We ran PBEsol on Ag2HgSiS4 (I-42m) (remark: without LO-TO splitting) and found that its maximum zone-center phonon frequency (no LO-TO splitting) is 496 cm^-1.

When unstrained Se2W (2H, P63/mmc) is measured, the band gap is 1.2 eV. We ran evGW@r2SCAN on 2H-Se₂W (P6₃/mmc, #194) (+1.5% biaxial strain in the (0001) plane) and found that its computed band gap is 1.35 eV.